Calculated properties

TiMo₃Se₂Te₆ in P3m1, #156 / r²SCAN+rVV10 (remark: doubtful: two programs disagree under rev-vdW-DF2) / c-axis length 27.68 Å
GeC in P63/mmc / r²SCAN+rVV10 (remark: doubtful: two programs disagree under rev-vdW-DF2) / c-axis length 7.209 Å
La₂Pd₃CuGa₄ in P4̄m2, #115, -1.6% strain applied along the [100] axis / r²SCAN / c-axis length 10.10 Å / density 8.093 g/cm^3 / average nearest-neighbor distance ⟨dNN⟩ 2.669 Å / min. Cu–1NN distance 2.495 Å / distance from copper to the furthest atom in its first coordination sphere 2.518 Å / average transverse strain 0.565 %
MgHf₂Ni₄Al in P3̄m1, #164, ε_biax = +0.5% in the (101̄0) plane / r²SCAN / c-axis length 7.990 Å / density 9.142 g/cm^3 / average nearest-neighbor distance ⟨dNN⟩ 2.513 Å / min. Ni–1NN distance 2.460 Å / distance from nickel to the furthest atom in its first coordination sphere 2.805 Å / out-of-plane strain normal to (101̄0) -0.490 %
HfZr3Sb2P2 in P3m1, -1% biaxial strain in the (10-10) plane / r²SCAN / c-axis length 13.12 Å / density 7.530 g/cm^3 / average nearest-neighbor distance ⟨dNN⟩ 2.671 Å / min. P–1NN distance 2.569 Å / distance from phosphorus to the furthest atom in its first coordination sphere 2.615 Å / out-of-plane strain normal to (101̄0) 0.911 %
Sb₃Se₄ in R3̄m, #166, -3.6% strain applied along the [112̄0] axis / r²SCAN+D3(BJ) / c-axis length 37.75 Å / density 5.883 g/cm^3 / average nearest-neighbor distance ⟨dNN⟩ 2.769 Å / min. Sb–1NN distance 2.694 Å / distance from antimony to the furthest atom in its first coordination sphere 3.159 Å / average transverse strain 2.825 %
La₄ZnCdAs₈ in I4̄2m, #121, +1.5% strain applied along the [100] axis / r²SCAN / c-axis length 21.30 Å / density 6.358 g/cm^3 / average nearest-neighbor distance ⟨dNN⟩ 2.778 Å / min. La–1NN distance 3.025 Å / distance from lanthanum to the furthest atom in its first coordination sphere 3.462 Å / average transverse strain -0.388 %
Ag₉Cu in P4/m, #83, ε_biax = +1.5% in the (100) plane / r²SCAN / c-axis length 4.103 Å / density 10.17 g/cm^3 / average nearest-neighbor distance ⟨dNN⟩ 2.817 Å / min. Ag–1NN distance 2.804 Å / distance from silver to the furthest atom in its first coordination sphere 2.969 Å / out-of-plane strain normal to (100) -2.187 %
Ba₃SrGe₂O₆ in P3̄m1, #164, ε_biax = -1% in the (101̄0) plane / HSE / c-axis length 6.936 Å / density 5.531 g/cm^3 / average nearest-neighbor distance ⟨dNN⟩ 2.132 Å / min. O–1NN distance 1.840 Å / distance from oxygen to the furthest atom in its first coordination sphere 1.841 Å / out-of-plane strain normal to (101̄0) 1.635 %
Bi₂Si₃O₉ in P6₃/m, #176, +2.4% strain applied along the [11̄00] axis / r²SCAN / c-axis length 9.437 Å / density 5.493 g/cm^3 / average nearest-neighbor distance ⟨dNN⟩ 1.695 Å / min. Si–1NN distance 1.612 Å / distance from silicon to the furthest atom in its first coordination sphere 1.652 Å / average transverse strain -0.476 %
VMn₂Ge in P4/mmm, #123, ε_biax = -2.4% in the (100) plane / GGA-PBEsol / c-axis length 2.875 Å / density 8.609 g/cm^3 / average nearest-neighbor distance ⟨dNN⟩ 2.410 Å / min. Ge–1NN distance 2.410 Å / distance from germanium to the furthest atom in its first coordination sphere 2.482 Å / out-of-plane strain normal to (100) 2.095 %
NiAu₃In in I4mm, #107, ε_biax = -2% in the (100) plane / r²SCAN / c-axis length 16.91 Å / density 15.01 g/cm^3 / average nearest-neighbor distance ⟨dNN⟩ 2.755 Å / min. Au–1NN distance 2.648 Å / distance from gold to the furthest atom in its first coordination sphere 3.261 Å / out-of-plane strain normal to (100) 4.192 %
MoNiCuAl in P4mm, #99, ε_biax = -2% in the (100) plane / GGA-PBEsol / c-axis length 6.741 Å / density 8.210 g/cm^3 / average nearest-neighbor distance ⟨dNN⟩ 2.494 Å / min. Al–1NN distance 2.427 Å / distance from aluminum to the furthest atom in its first coordination sphere 2.772 Å / out-of-plane strain normal to (100) 2.378 %
CaSiF₆ (calcium hexafluorosilicate) in R3̄, #148, -2% strain applied along the [0001] axis / HSE / c-axis length 13.41 Å / average nearest-neighbor distance ⟨dNN⟩ 1.764 Å / min. F–1NN distance 1.693 Å / distance from fluorine to the furthest atom in its first coordination sphere 1.693 Å [experiment: unstrained CaSiF6 (R-3): a = 5.35, c = 13.583 Å (laboratory powder X-ray diffraction)]
ZrCo₆P₄ in P6̄m2, #187, ε_biax = +1.2% in the (101̄0) plane / r²SCAN / c-axis length 3.489 Å / density 7.513 g/cm^3 / average nearest-neighbor distance ⟨dNN⟩ 2.237 Å / min. P–1NN distance 2.155 Å / distance from phosphorus to the furthest atom in its first coordination sphere 2.346 Å / out-of-plane strain normal to (101̄0) -0.924 %
chalcopyrite-type CuPN₂, ε_biax = +1.6% in the (100) plane / HSE / c-axis length 7.741 Å / density 5.228 g/cm^3 / average nearest-neighbor distance ⟨dNN⟩ 1.764 Å / min. N–1NN distance 1.642 Å / distance from nitrogen to the furthest atom in its first coordination sphere 1.647 Å / out-of-plane strain normal to (100) -1.531 % [experiment: unstrained CuPN2 (I-42d): a = 4.503, c = 7.616 Å (powder X-ray diffraction)]
MoRh₆Ga in P4/mmm, #123, +2.4% strain applied along the [100] axis / r²SCAN / c-axis length 3.765 Å / density 11.57 g/cm^3 / average nearest-neighbor distance ⟨dNN⟩ 2.680 Å / min. Rh–1NN distance 2.668 Å / distance from rhodium to the furthest atom in its first coordination sphere 2.815 Å / average transverse strain -0.599 %
Zr₂AgGa₃ in R3̄m, #166 / r²SCAN (remark: doubtful) / c-axis length 12.83 Å
orthorhombic CHN / HSE06+D3 / c-axis length 4.241 Å / density 1.093 g/cm^3 / average nearest-neighbor distance ⟨dNN⟩ 1.106 Å
SrAg₂S₂ in I4₁/amd, #141, +1.5% strain applied along the [100] axis / HSE / c-axis length 12.76 Å / density 4.976 g/cm^3 / average nearest-neighbor distance ⟨dNN⟩ 2.500 Å / min. S–1NN distance 2.379 Å / distance from sulfur to the furthest atom in its first coordination sphere 2.386 Å / average transverse strain -0.277 %
LuHI₂ in P6₃/mmc, #194 / HSE06+D3 (remark: doubtful: the cell may not be fully relaxed) / c-axis length 15.77 Å / density 6.826 g/cm^3
PdHF₆ in C2/m, #12, ε_biax = +1.5% in the (001) plane / r²SCAN+D3(BJ) / c-axis length 5.127 Å / density 3.893 g/cm^3 / average nearest-neighbor distance ⟨dNN⟩ 1.596 Å / min. Pd–1NN distance 1.866 Å / distance from palladium to the furthest atom in its first coordination sphere 1.939 Å / out-of-plane strain normal to (001) -0.456 %
Ta2MnPd9 in I4/mmm, -2.4% uniaxial strain along [100] / r²SCAN (remark: not the ground state) / c-axis length 23.84 Å / density 12.73 g/cm^3 / average nearest-neighbor distance ⟨dNN⟩ 2.704 Å / min. Pd–1NN distance 2.696 Å / distance from palladium to the furthest atom in its first coordination sphere 2.829 Å / average transverse strain 0.725 %
T′-phase lanthanum cuprate, ε_biax = +0.8% in the (100) plane / r²SCAN / c-axis length 12.70 Å / density 6.646 g/cm^3 / average nearest-neighbor distance ⟨dNN⟩ 2.209 Å / min. O–1NN distance 1.982 Å / distance from oxygen to the furthest atom in its first coordination sphere 2.379 Å / out-of-plane strain normal to (100) -0.703 % [experiment: unstrained La2CuO4 (Cmce): density 7.03 g/cm³ (single crystal, annealed in N2); unstrained La2CuO4 (K2NiF4 type, I4/mmm): a = 3.77, c = 13.25 Å]
SiO₂ (silica) in I4₁/amd, #141, -0.5% strain applied along the [100] axis / r²SCAN / c-axis length 42.09 Å / density 1.672 g/cm^3 / average nearest-neighbor distance ⟨dNN⟩ 1.610 Å / min. O–1NN distance 1.602 Å / distance from oxygen to the furthest atom in its first coordination sphere 1.623 Å / average transverse strain 0.148 % [experiment: unstrained SiO2 (amorphous, fused quartz): density 2200 kg/m³ (298 K)]
chalcopyrite AgGaS2 in I-42d, -0.8% biaxial strain in the (100) plane / HSE / c-axis length 10.37 Å / density 4.651 g/cm^3 / average nearest-neighbor distance ⟨dNN⟩ 2.354 Å / min. Ag–1NN distance 2.562 Å / distance from silver to the furthest atom in its first coordination sphere 2.565 Å / out-of-plane strain normal to (100) 1.030 % [experiment: unstrained AgGaS2 (I-42d): c = 10.28 Å; unstrained AgGaS2 (chalcopyrite, I-42d): density 4.72 g/cm³ (X-ray)]
Hf4MnCu in P4/mmm, +1% uniaxial strain along [100] / GGA-PBEsol / c-axis length 10.63 Å / density 12.97 g/cm^3 / average nearest-neighbor distance ⟨dNN⟩ 2.763 Å / min. Cu–1NN distance 2.814 Å / distance from copper to the furthest atom in its first coordination sphere 3.185 Å / average transverse strain -0.314 %
Ba3CaSn2O9 in P-3m1, -1% biaxial strain in the (10-10) plane / r²SCAN / c-axis length 7.347 Å / density 6.104 g/cm^3 / average nearest-neighbor distance ⟨dNN⟩ 2.236 Å / min. Ba–1NN distance 2.948 Å / distance from barium to the furthest atom in its first coordination sphere 3.065 Å / out-of-plane strain normal to (101̄0) 0.976 %
U₃Si (triuranium silicide) in I4/mcm, #140, ε_biax = +2.4% in the (100) plane / r²SCAN / c-axis length 8.740 Å / density 15.74 g/cm^3 / average nearest-neighbor distance ⟨dNN⟩ 2.881 Å / min. Si–1NN distance 2.937 Å / distance from silicon to the furthest atom in its first coordination sphere 3.063 Å / out-of-plane strain normal to (100) -1.327 % [experiment: unstrained U3Si (U3Si type, body-centered tetragonal, I4/mcm): a = 6.029, c = 8.697 Å; unstrained U3Si (body-centered tetragonal, I4/mcm): density 15.58 g/cm³ (X-ray diffraction)]
Au₆CuAl₂ in C2/m, #12, ε_biax = +2.4% in the (001) plane / r²SCAN (remark: doubtful) / c-axis length 7.557 Å / out-of-plane strain normal to (001) -2.901 %
Bi2CN2O2 in P-3m1, +1.2% biaxial strain in the (10-10) plane / HSE / c-axis length 8.289 Å / density 7.397 g/cm^3 / average nearest-neighbor distance ⟨dNN⟩ 1.834 Å / min. N–1NN distance 1.227 Å / distance from nitrogen to the furthest atom in its first coordination sphere 1.227 Å / out-of-plane strain normal to (101̄0) -1.342 %
La₃YIn₄ in P4/mmm, #123, +3% strain applied along the [100] axis / r²SCAN / c-axis length 15.59 Å / density 6.698 g/cm^3 / average nearest-neighbor distance ⟨dNN⟩ 3.361 Å / min. In–1NN distance 3.259 Å / distance from indium to the furthest atom in its first coordination sphere 4.070 Å / average transverse strain -1.304 %